At the DFT (r2SCAN) level, K8VO6 (No. 36) shows a net spin moment of 0.07 μB/atom. At the DFT (r2SCAN) level, RuCo2Al (No. 225) shows a net spin moment of 1.19 μB/atom. According to DFT-PBE, MnFeNi6 (P4/mmm) (-0.8% biaxial strain in the (001) plane) has a mean density of states in a window of roughly ±0.2 eV centred on E_F of 0.718 states/eV per atom, an electron spin polarization in an energy window around E_F of -42.87 %, a maximum spin magnetic moment on a single atom of 3.330 μB, a ΔE vs. the undeformed cell of 1.202 meV atom⁻¹ and an average in-plane stress (tensile positive) of -2.172 GPa. At the HSE06@PBE level, a nanosheet of ordered MoSe0.5S1.5 (+1.6% uniaxial strain along a shortest lattice vector) shows a calculated minimum direct band gap of 2.168 eV. At the DFT (LDA) level, HfSi3C2Ge2 (P3m1) (remark: doubtful: it includes the strain energy of another functional's geometry) shows a heat of formation of 0.15 eV per atom. At the HSE06@PBE level, ordered Mg0.25Zn0.75O (No. 156) shows a calculated minimum direct band gap of 2.871 eV. Experimentally, Mg0.25Zn0.75O (alloy, wurtzite, P63mc) has a band gap of 3.8 eV (film, 300 K, optical absorption). At the HSE06@PBE level, sanmartinite (ZnWO4) (-0.5% biaxial strain in the (001) plane) shows a calculated energy gap of 4.69 eV. At the DFT-PBEsol level, Sc3PbC (No. 221) shows a theoretical density of 6.435 g/cm^3, a mean nearest-neighbour (NN) spacing of 2.439 Å, a cell parameter a of 4.504 Å and an avg. NN distance at the Pb site (12 neighbors) of 3.185 Å. Experimentally, Sc3PbC (Pm-3m) has a = 4.528 Å (cubic antiperovskite). According to DFT-PBE, TiO2(B) (+1% uniaxial strain along [010]) has a distance from titanium to the furthest atom in its first coordination sphere of 2.154 Å and a mean lateral strain ε_lat of -0.306 %. At the HSE06@PBE level, ZrMo2O8 (No. 164) (+1.5% biaxial strain in the (0001) plane) shows a calculated energy gap of 4.89 eV. According to PW91, Pb2SbNbO6 (No. 38) (-1.2% biaxial strain in the (001) plane) has a ΔE vs. the undeformed cell of 2.409 meV atom⁻¹ and an average in-plane stress (tensile positive) of -1.832 GPa. According to PBEsol+D3(BJ), ordered ZnSe0.25S0.75 (No. 215) has a ⟨ε_∞⟩ of 6.441, a directionally averaged long-wavelength refractive index of 2.538 and an optical anisotropy Δn (n_e − n_o) of 0.000.